Cu3P (P-3m1): calculated and measured properties

Lattice constant a: calculated: DFT (PBEsol) 3.991 Å | expt.: 4.092 Å (diffraction)
Lattice constant c: calculated: DFT (PBEsol) 7.136 Å | expt.: 7.186 Å (high-temperature hexagonal, modification stable above 550 C)
Volume: calculated: DFT (PBE) 12.88 Å³/atom; DFT (PBEsol) 12.3 Å³/atom; SevenNet-l3i5 (machine-learned potential) 12.75 Å³/atom; r2SCAN meta-GGA 12.45 Å³/atom | expt.: 13.03 Å³/atom (diffraction)